Within CHGNet 0.3.0 (machine-learned potential), beta′-MoO3 ((001) in-plane biaxial strain of +1%) is found to have a V/N of 14.8 Å^3/atom. Experiment gives unstrained MoO3 (P21/c) a volume of 13.34 Å³/atom (diffraction).
Ru2ZnMo3V6 (#71) was studied in MACE-MPA-0 (machine-learned potential), where its V/N equals 14.0 Å^3/atom.
SnSe (P3m1) (+2.4% biaxial strain in the (0001) plane) was studied in r²SCAN+rVV10, where its V/N equals 31.1 Å^3/atom. Experimentally, unstrained SnSe (Fm-3m) has a volume of 27.27 Å³/atom (diffraction).
Pb2SiGe2C (#156) was studied in PET-MAD-S 1.6 (machine-learned potential), where its V/N equals 23.8 Å^3/atom.
Within HSE06, ZnPt2In (Pmm2) (+1% biaxial strain in the (010) plane) is found to have a V/N of 16.3 Å^3/atom.
Within PBEsol, Ru2ZrSi (#225) (-3% strain applied along the [001] axis) is found to have a V/N of 14.3 Å^3/atom.
3R-MoSe2 (#160) was studied in optB86b-vdW, where its V/N equals 20.5 Å^3/atom.
ZnMg4Se2Te3 (I-4m2) was studied in r²SCAN+rVV10+SOC, where its V/N equals 29.3 Å^3/atom.
Ga2InScN4 (#10) (+1% strain applied along the [001] axis) was studied in PET-MAD-S 1.6+D3(BJ) (machine-learned potential), where its V/N equals 10.6 Å^3/atom.
Within HSE06, AgInSe2 (Pmn21) is found to have a V/N of 28.7 Å^3/atom. In the lab, AgInSe2 (I-42d) shows a volume of 27.27 Å³/atom (diffraction).
Al4V2Sc (#139) was studied in PBEsol, where its V/N equals 15.7 Å^3/atom.
Within MACE-MPA-0 (machine-learned potential), ZnAg2Sr (#160) is found to have a V/N of 25.0 Å^3/atom.
SrBaAsI (#160) ((11-20) in-plane biaxial strain of -0.8%) was studied in PBEsol, where its V/N equals 37.1 Å^3/atom.
Within HSE06, SnAuW4C2 (#187) is found to have a V/N of 14.2 Å^3/atom.
Ga3AlPAs3 (Pmm2) (-1.5% uniaxial strain along [010]) was studied in GFN1-xTB (tight binding), where its V/N equals 22.9 Å^3/atom.
Within r²SCAN, Zn2SeTe (#160) is found to have a V/N of 25.6 Å^3/atom.
Within PET-OMat-S (machine-learned potential), Al2PtBa (#166) is found to have a V/N of 25.2 Å^3/atom.
Within Stillinger-Weber (force field), Hg3SeTe2 (#186) is found to have a V/N of 31.8 Å^3/atom.
MnPtTe4 (#10) was studied in r²SCAN+rVV10 (remark: not the ground state), where its V/N equals 25.8 Å^3/atom.
Within PBEsol, Cs2NbF4 (I4/mmm) is found to have a V/N of 19.4 Å^3/atom.
Within HSE06, CsGeH3 (#160) is found to have a V/N of 20.6 Å^3/atom.
Within PBEsol, orthorhombic InLaO3 (#62) is found to have a V/N of 13.9 Å^3/atom. As measured, InLaO3 (Pnma) has a volume of 13.97 Å³/atom (295 K, diffraction).
Al4InP3As2 (#44) ((001) in-plane biaxial strain of -1.2%) was studied in PBEsol, where its V/N equals 22.0 Å^3/atom.
PdCo4Fe (#156) was studied in EAM (force field), where its V/N equals 11.9 Å^3/atom.